First-principles data

- ordered GeS0.5Se1.5, neutral missing Se atom (VSe) (site 1 of 3) in a sheet, 36-atom cell: PBE+D3(BJ) (remark: doubtful) workfunction 5.4 eV
- ordered Sn0.5Si0.5O2, (010) slab, about 9 Å thick ({100} on the underlying tetragonal axes): HSE06 hybrid DFT calculated minimum vertical band gap 3.761 eV
- Cu2GaAlO4 [P-3m1], (11-20) surface, 7.3 Å film: HSE06 hybrid DFT calculated minimum vertical band gap 2.378 eV
- Pb5S4Se [C2/m], (100) surface, 12.3 Å film: DFT (PBE) electron affinity (EA) 3.8 eV
- B2 RhAl [Pm-3m]: DFT (PBEsol) DOS within ~0.4 eV of E_F 0.303 states/eV per atom
- ordered WS0.5Se1.5 [Pmc21]: HSE06@PBE calculated minimum vertical band gap 1.733 eV
- β-Li3PO4, F on the O site (FO) (site 2 of 3), 1 in 16: DFT (PBEsol) total spin magnetic moment of the cell 0.999 μ_B, largest single-site spin moment (m_max) 0.281 μ_B
- Cd4SeTe3 [Cm], (010) surface, 4.6 Å film: DFT (PBEsol) electron affinity (EA) 3.3 eV
- AlGa2N3 [Imm2]: r2SCAN meta-GGA calculated bandgap energy 3.0 eV; vs experiment: AlGa2N3 (alloy, P63mc): band gap 4.09 eV (film, photoluminescence peak)
- shandite-type Rh3Sn2S2, P on the S site (PS), 1 in 8: r2SCAN meta-GGA length of lattice vector a 5.673 Å, lattice parameter c 13.38 Å, mean dopant–neighbour distance over the 3 closest atoms 2.271 Å, per-atom volume change ΔV/V_0 -0.248 %
- Hf2CN [P-3m1], neutral antisite C on the N sublattice (CN), 36-atom cell: r2SCAN meta-GGA DOS within ~0.4 eV of E_F 0.270 states/eV per atom
- Fe2O3 [R-3c]: DFT (PBE) DOS within ~0.2 eV of E_F 0.760 states/eV per atom, near-E_F spin polarization -99.73 %, largest single-site spin moment (m_max) 0.934 μ_B; vs experiment: Fe2O3 (α, corundum, R-3c): ordered moment 5 μB (for Fe)